Calculated properties

DFT (PBEsol) predicts that a freestanding sheet of germanium(II) sulfide (GeS) (+1.6% in-plane uniaxial strain perpendicular to the shortest lattice vector, other dimensions fixed) has an IP of 4.68 eV.
DFT (PBEsol) predicts that Sb$_2$SeTe$_2$ (C2/m, No. 12) (+1% (001) biaxial strain) has a volume per atom of 30.1 Å^3/atom. Experiment gives unstrained Sb2SeTe2 (R-3m) a volume of 30.32 Å³/atom (302 K, diffraction).
DFT (r2SCAN) predicts that hexagonal close-packed zirconium (+3% biaxial strain in (10$\bar{1}$0), no Poisson relaxation) has a calculated energy gap of 0.00 eV. Measurements on unstrained Zr (P63/mmc) find a band gap of 0 eV (a metal, no gap).
DFT (r2SCAN) predicts that CaHMgN (I4$_1$md, No. 109) has a ΔE relative to the I$\bar{4}$m2 configuration of -20.59 meV per atom.
DFT (PBE) predicts that C$_5$Si$_4$Sn (Cm, No. 8) has a unit-cell parameter a of 10.59 Å, a b-axis lattice constant of 3.186 Å, a unit cell dimension c of 7.831 Å, a theoretical density of 4.203 g/cm3, a mean distance to the closest neighbouring atom of 1.915 Å and a conventional unit cell angle β of 119.4 deg.
HSE06@PBE predicts that YLuO3 (P3m1) (+3% biaxial strain in the (0001) plane, other dimensions held) has a calculated energy gap of 5.41 eV.
AM05 gives C$_2$ClSc$_3$ (P$\bar{3}$m1, No. 164) (remark: doubtful) a m$_h$* (harmonic average over directions) of 0.372 mₑ.
DFT (PBEsol) predicts that L12 PdAu3 (Pm-3m) has a volume per atom of 16.3 Å^3/atom.
vdW-DF-C09 gives Ca$_2$GaN$_4$Ta (P4mm, No. 99) (remark: doubtful: it includes the strain energy of another functional's geometry) a formation energy from the elements of -1.26 eV atom⁻¹.
DFT (r2SCAN) gives Al$_2$GaN$_3$ (C222, No. 21) (+3% (100) biaxial strain) a unit-cell parameter a of 4.264 Å, a b-axis lattice constant of 13.64 Å, a unit cell dimension c of 4.545 Å, a theoretical density of 4.164 g/cm3, a mean distance to the closest neighbouring atom of 1.917 Å and a minimum first-shell distance around N of 1.905 Å.
DFT (PBE) gives AlNaNb$_2$O$_6$ (P4/mmm, No. 123) (pressurized to 10 GPa) a unit-cell parameter a of 3.926 Å, a unit cell dimension c of 7.874 Å, a theoretical density of 4.540 g/cm3, a mean distance to the closest neighbouring atom of 2.121 Å and an average Al-site bond length (12 nearest neighbors) of 2.795 Å.
DFT (PBE) predicts that HfS$_8$Sn$_3$ (R$\bar{3}$m, No. 166) (under uniaxial strain of -1% in the [1$\bar{1}$00] direction) has a mean ε$_{trans}$ of 0.234 %.
SevenNet-l3i5 (machine-learned potential) predicts that C$_5$Nb$_8$ (R$\bar{3}$m, No. 166) has a lowest q = 0 optical phonon frequency ν$_{opt}$ (minus sign if imaginary) of 148.3 1/cm.
PET-MAD-S 1.6 (machine-learned potential) gives a freestanding sheet of boron nitride (BN) a mean in-plane stiffness (2D Young's modulus) of 246.7 N/m.
DFT (PBEsol) predicts that Mg$_2$Ni (I4/mcm, No. 140) (pressurized to 20 GPa) has a density of electronic states g(E) within roughly 0.4 eV on either side of the Fermi level of 0.363 states/eV per atom.
DFT (PBE) predicts that Co$_6$Si$_6$Sr (Ibam, No. 72) has a unit-cell parameter a of 7.481 Å, a b-axis lattice constant of 7.760 Å and a unit cell dimension c of 11.64 Å.
PET-MAD-S 1.6 (machine-learned potential) gives In4GaAlSb6 (Cm) a volume per atom of 33.0 Å^3/atom.
DFT (r2SCAN) predicts that VIrSi2 (Pmc21) (-3% biaxial strain in the (001) plane) has a volume per atom of 13.1 Å^3/atom.
DFT (PBE) gives CuAu-ordered AsGa$_2$P (+1% biaxial strain in (001), no Poisson relaxation) a ΔE vs. the undeformed cell of 1.910 meV per atom and a mean in-plane stress σ$_∥$ (positive = tensile) of 1.515 GPa.
RPBE gives cuprite (dicopper oxide) (+1.6% (001) biaxial strain) (remark: without LO-TO splitting) a highest optical phonon frequency at Γ of 580 1/cm. Experiment gives unstrained Cu2O (cuprite, Pn-3m) a highest zone-centre phonon of 605 cm⁻¹ (single crystal, infrared reflectance with Kramers-Kronig transformation).
DFT (r2SCAN) gives CuLaO$_4$Sr (Cmmm, No. 65) a volume per atom of 13.2 Å^3/atom.
DFT (PBE) predicts that As$_4$Co$_4$Cu$_4$LaY (Pm, No. 6) has a density of electronic states g(E) within roughly 0.4 eV on either side of the Fermi level of 0.776 states/eV per atom, a spin polarization near the Fermi level of -25.75 % and a largest local magnetic moment (spin contribution) of 0.827 μB.
DFT (PBEsol) predicts that C$_4$Hf$_2$NbTa (Imma, No. 74) (Imma chemical order, 62% hetero-pairs) has a formation energy from the elements of -0.87 eV atom⁻¹.
MACE-MPA-0 (machine-learned potential) predicts that GaLi$_3$ (Fm$\bar{3}$m, No. 225) has a lowest q = 0 optical phonon frequency ν$_{opt}$ (minus sign if imaginary) of 191.3 1/cm.